First-principles data

Compound, Symmetry, Theory, Atomic volume [A^3/atom], experiment
TaNb6, I4/mmm, r²SCAN, 18.0, -
rhombohedral LaHfP2, R-3m, r²SCAN, 22.1, -
Cs2Cu3ZrF12, R-3m, r2SCAN+U, 16.8, "volume = 16.79 Å³/atom (292 K, diffraction)"
LaSnSb, Cmcm, r2SCAN+rVV10, 29.1, -
trigonal Cs3CaNp2O9, P3m1, r2SCAN+U, 17.1, -
Hf3Co8Zn, R3m, r²SCAN, 13.2, -
tetragonal Rh2WIn, P4/mmm, r²SCAN, 15.5, -
Hf3PdAl3, Cmcm, r²SCAN, 18.2, -
monoclinic BaLaAlSe4, P21/m, r2SCAN+rVV10, 28.8, -
orthorhombic Ca3AlSn2, Pnma, r²SCAN, 29.7, -
rhombohedral Mg4Ni3Rh, R-3m, r²SCAN, 13.9, -
monoclinic Y2CuGe, P21/m, r²SCAN, 22.4, -
RbNpO2(CO3), Pmn21, r2SCAN+U, 17.8, -
Hf3TiZn4, P4/mmm, r²SCAN, 17.0, -
Mg2IrPt, P4/mmm, r²SCAN, 15.0, -
CaAcOs2N4, I4/mmm, r²SCAN, 14.5, -